Calculated properties

compound	space group	theory	volume by the RPA [Å³ per atom]	experiment
hcp ruthenium	-	the RPA on the volume (on r2SCAN's orbitals)	13.64	volume = 13.55 Å³/atom (diffraction)
Bi2O6Te	Cmce, orthorhombic	the RPA on the volume (on r2SCAN's orbitals)	13.27	-
Al2H4O9Si2	Cc, monoclinic	the RPA on the volume (on r2SCAN's orbitals)	9.72	volume = 9.68 Å³/atom (diffraction)
AlB3CoHO8	P-43m, cubic	the RPA on the volume (on r2SCAN's orbitals)	7.15	-
FKNb4O5	P4/mmm, tetragonal	the RPA on the volume (on r2SCAN's orbitals)	13.14	volume = 13.15 Å³/atom (diffraction)
InLa3O6	R3, rhombohedral	the RPA on the volume (on r2SCAN's orbitals)	16.11	-
ZnSO3·5H2O	P1, triclinic	the RPA on the volume (on r2SCAN's orbitals)	8.42	-
AsLi5O	C2/c, monoclinic	the RPA on the volume (on r2SCAN's orbitals)	12.45	-